Calculated properties

Formula & Space group & System & Functional & Remark & Result & experiment \\
\hline
LiHg$_2$InSe$_2$S$_2$ & P$\bar{4}$ & (001) in-plane biaxial strain of +2%, no out-of-plane cell relaxation & mBEEF & - & directional harmonic mean hole mass ⟨1/m$_h$*⟩⁻¹ 0.383 m_0 & - \\
In$_3$ScO$_6$ & R$\bar{3}$ & - & DFT (LDA) & - & computed band gap 1.86 eV & - \\
SrCu$_3$InSe$_4$ & Ama2 & keeping the SrCu$_3$InS$_4$ lattice & PBE0 & - & computed band gap 2.53 eV & - \\
A15 Nb$_3$Au & - & - & HSE12 & - & computed band gap 0.00 eV & band gap = 0 eV (a metal, no gap) \\
rhombohedral KNbO$_3$ & R3m & - & DFT (PBEsol) & - & effective mass of electrons 0.67 m_0 & - \\
Ag$_8$Li & P$\bar{3}$m1 & - & DFT (r2SCAN) & - & enthalpy of formation -0.03 eV/atom & - \\
NiCdF$_6$ & R$\bar{3}$ & - & hybrid DFT (HSE06) & - & mean atomic volume 13.0 Å³/atom & - \\
NaCuZrSe3 & Cmcm & - & hybrid DFT (HSE06) & - & computed min. direct gap 1.002 eV & NaCuZrSe3 (Pnma): optical gap = 1.0 eV (at an unstated temperature, by diffuse reflectance, on a powder) \\
Pd3Co & P63/mmc & +1.5% biaxial strain in the (0001) plane, other dimensions held & MACE-MPA-0 (machine-learned potential) & - & E(ε) − E(0) 6.996 meV per atom; ⟨σ$_∥$⟩ (tension positive) 4.918 GPa & - \\
MgGeO$_3$ & P4mm & - & GW (G₀W₀@PBE) & - & computed min. direct gap 4.738 eV & MgGeO3 (Pbca): optical gap = 5.68 eV (polycrystal, 295 K, diffuse reflectance) \\
Ag$_5$Al$_2$ & I4/mmm & - & PET-OMat-S (machine-learned potential) & without LO-TO splitting & top zone-centre optical mode 217 1/cm & - \\
Ag$_3$TeO$_3$F$_3$ & R3 & - & hybrid DFT (HSE06) & doubtful: it relaxed to a cell whose proportions differ from the given one's by over 8% & computed min. direct gap 1.896 eV & - \\
Ag$_3$SeH & Pm$\bar{3}$m & - & DFT (PBEsol) & - & mean atomic volume 14.9 Å³/atom & - \\
WRe$_3$P$_6$Sb$_2$ & Cm & - & SevenNet-l3i5 (machine-learned potential) & doubtful: it relaxed to a cell whose proportions differ from the given one's by over 8%; without LO-TO splitting & top zone-centre optical mode 453 1/cm & - \\
Ir$_3$Pd & Pmmn & keeping the Co$_3$Pd lattice & HSEsol & - & computed band gap 0.00 eV & - \\
Al$_4$PAs$_3$ & Amm2 & - & PET-OMAD-S+D3(BJ) (machine-learned potential) & - & Debye temperature from elastic constants 389.1 K & - \\
MoAu$_8$ & I4/mmm & - & hybrid DFT (HSE06) & doubtful: it includes the strain energy of another functional's geometry & enthalpy of formation 0.18 eV/atom & - \\
Sr$_2$Ca$_2$SbBiO & I4mm & - & DFT (r2SCAN) & - & mean atomic volume 28.4 Å³/atom & - \\
Nb$_2$Mo$_5$ & C2/m & (001) biaxial strain, ε = +1.5% & hybrid DFT (HSE06) & - & near-Fermi-level density of states (DOS, window half-width ≈ 0.2 eV) 0.421 states/eV per atom; E(ε) − E(0) 10.32 meV per atom; ⟨σ$_∥$⟩ (tension positive) 6.716 GPa & - \\
Ba$_3$Ni$_2$O$_6$ & I4/mmm & (100) in-plane biaxial strain of -2.4%, no out-of-plane cell relaxation & DFT (r2SCAN) & - & average nearest-neighbour interatomic distance 2.120 angstrom; minimum first-shell coordination distance d$_{min}$ of Ba 2.629 angstrom; maximum distance from Ba to its first-shell neighbors 2.791 angstrom & - \\
Sr$_2$SnZr$_3$O$_9$ & P4/mmm & - & LAK & - & computed min. direct gap 3.413 eV & - \\
CoZnAl$_2$ & Cmcm & - & DFT (r2SCAN) & - & mean atomic volume 13.5 Å³/atom & - \\
Sc$_2$Ni$_{11}$AuIn$_2$ & I4/mmm & - & DFT (r2SCAN) & doubtful: it includes the strain energy of another functional's geometry & enthalpy of formation -0.24 eV/atom & - \\
HfW$_2$Se$_8$ & P$\bar{3}$m1 & - & HSEsol & - & computed band gap 0.80 eV & - \\
MgHg$_3$S$_4$ & R3m & (11$\bar{2}$0) biaxial strain, ε = +1.5% & GAM & - & mean atomic volume 27.2 Å³/atom & - \\
Li2HgSiS2Se2 & Fmm2 & - & PET-OMat-S+D3(BJ) (machine-learned potential) & - & lowest ω$_{opt}$(Γ) (< 0 if imaginary) 36.51 1/cm & - \\
Au$_2$NbSe & R$\bar{3}$m & - & hybrid DFT (HSE06) & - & near-Fermi-level density of states (DOS, window half-width ≈ 0.2 eV) 0.427 states/eV per atom; avg. Fermi velocity v$_F$ 4.622 10⁵ m/s & - \\
C$_{14}$H$_{14}$N$_4$O$_4$ & P$\bar{1}$ & at 4 gigapascals & RS-DDH & - & computed min. direct gap 4.079 eV & - \\
MoCu2 & I4/mmm & - & hybrid DFT (HSE06) & - & near-Fermi-level density of states (DOS, window half-width ≈ 0.2 eV) 0.545 states/eV per atom; avg. Fermi velocity v$_F$ 6.219 10⁵ m/s; G$_{Hill}$ 63.86 GPa; VRH-averaged elastic modulus E 171.4 GPa; stiffness matrix element C11 284.4 GPa; stiffness matrix element C12 128.6 GPa & - \\
In$_2$PAs & R$\bar{3}$m & - & hybrid DFT (HSE06) & - & computed min. direct gap 0.898 eV & - \\
KNaTa$_2$O$_6$ & Amm2 & - & r²SCAN+rVV10 & - & mean atomic volume 12.5 Å³/atom & - \\
zincblende BeTe & - & uniaxially strained by -1.2% along [110] & hybrid DFT (HSE06) & - & effective mass of electrons 0.34 m_0 & - \\